rock-salt CdS (+1.5% uniaxial strain along [001]) was studied in PET-OMAD-S (machine-learned potential) (remark: without LO-TO splitting), where its top zone-centre optical mode equals 155 cm-1. As measured, CdS (F-43m) has a highest zone-centre phonon of 246 cm⁻¹ (film, 4.1 nm, 100 K, in situ resonant Raman).

Within HISS, HfSe (space group P63/mmc) (on the lattice of TiSe) (remark: without LO-TO splitting) is found to have a top zone-centre optical mode of 294 cm-1.